Computed values

Al1 Pt1 Y4 Zn2 (space group R$\bar{3}$m, #166) by PBEsol (remark: without LO-TO splitting) → highest optical phonon frequency at Γ 249 1/cm
beta-CoGa, substitutional Ni on the Ga site, 1 out of 16 by r²SCAN → lattice parameter a 2.838 angstrom, average distance from the impurity site to the 8 nearest atoms 2.474 angstrom, lattice volume change on a per-atom basis -0.681 %
Ge1 Hf1 O4 (space group C2/c, #15), substitutional Na on the Ge site, 1 out of 4 by HSE06 → calculated maximum gap around the Fermi energy 3.677 eV, calculated highest occupied to lowest unoccupied eigenvalue gap 0.131 eV, M$_{tot}$ per cell 3 μ_B, max. atomic spin moment m$_s$ 0.592 μ_B
Ge2 Nb3 Si1 Ti3 (space group P$\bar{6}$2m, #189), (10$\bar{1}$0)-oriented surface, 17.7 Å thick layer by r2SCAN+SOC → surface energy 2.29 J/m²
Al4 Co1 Ru3 (space group P4/mmm, #123) by r2SCAN-L → electronic density of states near the Fermi level (within about 0.4 eV) 0.696 states/eV per atom
Hf2 N2 O1 (space group P2$_1$/m, #11), substitutional As on the N site (4-fold site), 1 out of 16 by HSE06 → substitutional energy 3.17 eV
Ga5P3As2 (space group Imm2) by HSE06 → calculated VBM–CBM gap 2.01 eV [observed: GaAs0.4P0.6 (alloy, F-43m): band gap 2.1 eV (300 K)]
SrSn2Se3 (space group P-3m1), (10-10) surface, 14.8 Å film by WC → IP 4.69 eV